{"compound": "SrYO₄", "space_group": "C2/m", "method": "DFT (PBEsol)", "V/N [A^3/atom]": 14.3}
{"compound": "PtAg5", "space_group": "P-62m", "method": "EAM (force field)", "V/N [A^3/atom]": 16.3}
{"compound": "AcLa₂O₄I", "space_group": "P4/mmm", "method": "DFT (PBEsol)", "V/N [A^3/atom]": 20.9}
{"compound": "Ba₆PdAg₅", "space_group": "Cmmm", "method": "r2SCAN meta-GGA", "V/N [A^3/atom]": 33.0}
{"compound": "Sr₄BiBr₅", "space_group": "C2/m", "method": "PET-OMat-S (machine-learned potential)", "V/N [A^3/atom]": 40.8}
{"compound": "BaMg₅Ni₂", "space_group": "C2/m", "method": "PET-OMat-S (machine-learned potential)", "V/N [A^3/atom]": 22.7}
{"compound": "Ca₃Zn₉In₂Ga", "space_group": "Fmm2", "method": "DFT (PBEsol)", "V/N [A^3/atom]": 19.6}
{"compound": "SnGe₂SSe₅", "space_group": "Cm", "method": "rev-vdW-DF2", "V/N [A^3/atom]": 23.7}
{"compound": "Ag₁₂Sn₃Sb", "space_group": "Fmm2", "method": "DFT (PBEsol)", "V/N [A^3/atom]": 18.3}
{"compound": "Sc2SiSe", "space_group": "R-3m", "method": "DFT (PBEsol)", "V/N [A^3/atom]": 19.8}
{"compound": "ScTi₃P₂", "space_group": "I4mm", "method": "r2SCAN meta-GGA", "V/N [A^3/atom]": 15.7}
{"compound": "Ba₄PdCuZn₂", "space_group": "P6̄m2", "method": "r2SCAN meta-GGA", "V/N [A^3/atom]": 38.1}
{"compound": "Al₆N₄AsP", "space_group": "Cm", "method": "B3PW91", "V/N [A^3/atom]": 13.2}
{"compound": "TaNbC", "space_group": "Pmc2₁", "method": "DFT (PBEsol)", "V/N [A^3/atom]": 13.7}
{"compound": "RbScS₂", "space_group": "R3̄m", "method": "PET-OMat-S (machine-learned potential)", "V/N [A^3/atom]": 24.7, "measured": "volume = 23.98 Å³/atom (293 K, diffraction)"}
{"compound": "CrCoP", "space_group": "Pnma", "method": "PET-OMat-S (machine-learned potential)", "V/N [A^3/atom]": 11.2}
{"compound": "Ba2NiSbO6", "space_group": "Fm-3m", "method": "DFT (PBEsol)", "V/N [A^3/atom]": 12.7}
{"compound": "ordered Hf₀.₇₅Ti₀.₂₅Se₂", "space_group": "P3̄m1", "method": "rev-vdW-DF2", "V/N [A^3/atom]": 24.0}
{"compound": "Pt₈Ag₃PdGe₄", "space_group": "Cm", "method": "r2SCAN meta-GGA", "V/N [A^3/atom]": 15.9}
{"compound": "Zr₄C₂AsSe", "space_group": "P6̄m2", "method": "r2SCAN+SOC", "V/N [A^3/atom]": 16.5}
{"compound": "Ir₈Ni", "space_group": "Immm", "method": "HSE06 hybrid DFT", "V/N [A^3/atom]": 13.7}
{"compound": "LuNbO₄", "space_group": "P2/c", "method": "r2SCAN meta-GGA", "V/N [A^3/atom]": 11.8}
{"compound": "CsRbHCl", "space_group": "R3m", "method": "r2SCAN meta-GGA", "V/N [A^3/atom]": 34.8}
{"compound": "NiB", "space_group": "Pnma", "method": "PET-OMat-S (machine-learned potential)", "V/N [A^3/atom]": 8.0, "measured": "NiB (Cmcm): volume = 8.02 Å³/atom (diffraction)"}
{"compound": "La2SeF2Cl2", "space_group": "R-3m", "method": "HSE06+D3", "V/N [A^3/atom]": 22.9}
{"compound": "MgZn₇SeTe₇", "space_group": "Pmm2", "method": "r2SCAN meta-GGA", "V/N [A^3/atom]": 28.4}
{"compound": "Pb₂SnSSe₂", "space_group": "Imm2", "method": "HSE06 hybrid DFT", "V/N [A^3/atom]": 27.8}
{"compound": "LaRh2Si2N", "space_group": "I4/mmm", "method": "PET-OMat-S (machine-learned potential)", "V/N [A^3/atom]": 16.1}
{"compound": "Nb₂VMoCr₈", "space_group": "P4̄m2", "method": "r2SCAN meta-GGA", "V/N [A^3/atom]": 13.1}
{"compound": "Ti₂TaMo₃", "space_group": "P4mm", "method": "PET-OMAD-S (machine-learned potential)", "V/N [A^3/atom]": 15.8}
{"compound": "CuAl₄", "space_group": "I4/mmm", "method": "EAM (force field)", "V/N [A^3/atom]": 14.5}
{"compound": "W6Co3NiAl6", "space_group": "P-6", "method": "EAM (force field)", "V/N [A^3/atom]": 16.0}